## B20 PtAl
PET-OMat-S (machine-learned potential) results
volume: 14.8 Å³/atom

## Bi2O2Se (I4/mmm, No. 139), uniaxially strained by +1.5% along [001], zero transverse strain
DD-RSH-CAM results
computed band gap: 1.12 eV

## CdZn3S2Se2 (P3m1)
HSE06 hybrid DFT results
computed smallest direct gap: 2.421 eV

## Cs4TeSe (P4/mmm, No. 123)
HSE06 hybrid DFT results
computed smallest direct gap: 2.569 eV

## YAuP2 (I-4m2, No. 119), with the lattice vectors of YNiP2
WC results
density of states within about 0.2 eV of the Fermi level: 0.198 states/eV per atom
mean Fermi velocity: 6.406 10⁵ m/s

## AgAuAl2S4 (I-4, No. 82)
r2SCAN meta-GGA results
formation energy: -0.83 eV/atom

## FrPtCl6 (R-3m, No. 166)
HSE06 hybrid DFT results
density of states within about 0.4 eV of the Fermi level: 1.126 states/eV per atom
highest zone-centre vibration of the computed cell: 351.1 cm⁻¹

## Pd5In (R32, No. 155)
DFT (PBEsol) results
bulk modulus: 182 GPa

## SrCaYAgSe4 (P2/m, No. 10), +1.6% (001) biaxial strain
DFT (PBEsol) results
computed smallest direct gap: 1.200 eV

## Rh2ZnSi (P4/mmm, No. 123)
r2SCAN meta-GGA results
density: 9.585 g/cm³
mean distance to the nearest neighbour: 2.522 Å
lattice constant a: 2.873 Å
lattice constant c: 6.281 Å
mean distance from the Si site to its 8 nearest neighbours: 2.473 Å

## HfTa2NbC4 (Pmm2, No. 25)
optB88-vdW results
density of states within about 0.2 eV of the Fermi level: 0.323 states/eV per atom

## CaNb2O6 (C2/m, No. 12), +0.5% (001) biaxial strain
r2SCAN meta-GGA results
volume: 13.8 Å³/atom
experiment: unstrained CaNb2O6 (Pbcn): volume = 12.41 Å³/atom (diffraction)

## Ag2SiS3 (Cc, No. 9)
HISS results
lowest optical phonon at the zone centre (negative if imaginary): 30.43 cm⁻¹

## WRh6Sn (P4/mmm, No. 123)
PET-OMat-S (machine-learned potential) results
lowest optical phonon at the zone centre (negative if imaginary): 93.71 cm⁻¹

## BaSc2Mg (Fm-3m)
PET-OMat-S (machine-learned potential) results
lowest optical phonon at the zone centre (negative if imaginary): 98.27 cm⁻¹

## GaAlB2P4 (Amm2, No. 38)
DFT (PBEsol) results
formation energy: -0.23 eV/atom